CePdAs (P6_3/mmc) was studied in HSE03, where its largest atomic spin magnetic moment equals 0.995 Bohr magnetons. Within PBE+U, Ni2Te3O8 (C2/c) is found to have a largest atomic spin magnetic moment of 1.790 Bohr magnetons. thortveitite-type Mn2P2O7 (+1% biaxial strain in the (100) plane) was studied in r2SCAN meta-GGA, where its largest atomic spin magnetic moment equals 4.573 Bohr magnetons. BaSrNiWO6 (F-43m) (-0.8% uniaxial strain along [001]) was studied in PBEsol+U, where its largest atomic spin magnetic moment equals 1.714 Bohr magnetons. AlCo (Pm-3m) (on the lattice of SiCo) was studied in DFT (PBEsol), where its largest atomic spin magnetic moment equals 0.000 Bohr magnetons, its Poisson's ratio νH in the Hill approximation equals 0.251, its longitudinal sound speed in the polycrystalline material equals 8.338 km s⁻¹, its isotropic aggregate VS equals 4.809 km s⁻¹ and its ΘD (elastic) equals 727.6 K. When unstrained AlCo (Pm-3m) is measured, the Debye temperature is 630 K (calorimetric, adiabatic low-temperature calorimetry). Within PBE+U, BaCu3Mn4O12 (Im-3) is found to have a largest atomic spin magnetic moment of 3.810 Bohr magnetons. ordered Cd2MnSe1.5Te1.5 (Pm) (-3.6% biaxial strain in the (001) plane, other dimensions held) was studied in DFT (PBE), where its largest atomic spin magnetic moment equals 4.264 Bohr magnetons, its strain energy Es equals 26.51 meV per atom and its direction-averaged in-plane stress σip (positive for tension) equals -3.985 GPa. Bi2FeAlO6 (R3) was studied in B3LYP, where its largest atomic spin magnetic moment equals 4.119 Bohr magnetons. InAlV2O8 (P-3m1) was studied in r2SCAN meta-GGA, where its largest atomic spin magnetic moment equals 0.000 Bohr magnetons. TiFe6Ge6 (P6/mmm) was studied in DFT (PBE), where its largest atomic spin magnetic moment equals 1.980 Bohr magnetons. In the lab, it shows an ordered moment of 1.68 μB (for Fe, 2 K, powder neutron diffraction). Within HSE06 hybrid DFT, CrSn2 (P6_422) (remark: not the ground state) is found to have a largest atomic spin magnetic moment of 3.975 Bohr magnetons. Within PBE+U, HgVSbO4 (P4_322) is found to have a largest atomic spin magnetic moment of 0.000 Bohr magnetons. Ni3TeO6 (R3) was studied in DFT-LDA, where its largest atomic spin magnetic moment equals 1.385 Bohr magnetons. As measured, Ni3TeO6 (R3) has an ordered moment of 1.93 μB (for Ni, 1.5 K, neutron powder diffraction). NbZrCrN3 (I4mm) was studied in r2SCAN meta-GGA (remark: not the ground state; doubtful: differences from other cells or methods may come from unequal k-meshes, smearings or other settings), where its largest atomic spin magnetic moment equals 2.568 Bohr magnetons. Within PBE+U, Ni3WO6 (R3) is found to have a largest atomic spin magnetic moment of 1.790 Bohr magnetons. Within r2SCAN meta-GGA, YV4Ag3O12 (C2/m) is found to have a largest atomic spin magnetic moment of 0.790 Bohr magnetons. LiMn2S4 (Fd-3m) was studied in DFT-LDA, where its largest atomic spin magnetic moment equals 2.434 Bohr magnetons. Within r2SCAN meta-GGA, AgCrO2 (C2/m) (+1.5% biaxial strain in the (010) plane) is found to have a largest atomic spin magnetic moment of 2.668 Bohr magnetons. A sheet of MnPO3 was studied in r2SCAN meta-GGA (remark: not the ground state), where its largest atomic spin magnetic moment equals 4.287 Bohr magnetons. Within SCAN, NaCrSe2 (R-3m) is found to have a largest atomic spin magnetic moment of 3.069 Bohr magnetons. When it is measured, the ordered moment is 2.36 μB (for Cr, powder neutron diffraction). Sr2ScVO5 (Ima2) was studied in r2SCAN meta-GGA, where its largest atomic spin magnetic moment equals 1.830 Bohr magnetons. Within DFT (PBEsol), LiCrO2 (C2/m) is found to have a largest atomic spin magnetic moment of 2.550 Bohr magnetons. As measured, LiCrO2 (R-3m) has an ordered moment of 2.68 μB (for Cr, give or take 0.13). Within DFT-LDA, LaBi2FeO6 (R3) (at 15 GPa) is found to have a largest atomic spin magnetic moment of 4.034 Bohr magnetons. Within DFT (PBEsol), BaFe2PbO6 (P4/mmm) (-0.8% biaxial strain in the (001) plane) is found to have a largest atomic spin magnetic moment of 2.845 Bohr magnetons and a direction-averaged in-plane stress σip (positive for tension) of -2.177 GPa. BaMn2As2 (I4/mmm) (+1% biaxial strain in the (001) plane) was studied in DFT (PBEsol), where its largest atomic spin magnetic moment equals 3.247 Bohr magnetons, its strain energy Es equals 1.148 meV per atom and its direction-averaged in-plane stress σip (positive for tension) equals 0.940 GPa. As measured, unstrained BaMn2As2 (ThCr2Si2 type, I4/mmm) has an ordered moment of 3.9 μB (for Mn). Cd4MnTe5 (Imm2) was studied in DFT (PBE), where its largest atomic spin magnetic moment equals 4.136 Bohr magnetons and its orientationally averaged effective hole mass (harmonic average) equals 0.182 mₑ. RbTl2CoO3 (Pmmn) was studied in r2SCAN meta-GGA, where its largest atomic spin magnetic moment equals 2.780 Bohr magnetons. Within PBE+U, KFeSnO4 (Pnma) is found to have a largest atomic spin magnetic moment of 4.210 Bohr magnetons. MgSc2FeSn3 (Pnma) was studied in DFT (PBE), where its largest atomic spin magnetic moment equals 1.930 Bohr magnetons. Mn2OSe (P-4m2) (+2% biaxial strain in the (001) plane, other dimensions held) was studied in DFT (PBEsol), where its largest atomic spin magnetic moment equals 3.379 Bohr magnetons, its strain energy Es equals 7.557 meV per atom and its direction-averaged in-plane stress σip (positive for tension) equals 3.758 GPa. Within r2SCAN meta-GGA, rutile-type FeF2 is found to have a largest atomic spin magnetic moment of 3.392 Bohr magnetons. Measurements on it find an ordered moment of 4 μB (for Fe, 23 K). Ni2VCr3O8 (Cm) was studied in PBE+U, where its largest atomic spin magnetic moment equals 2.920 Bohr magnetons.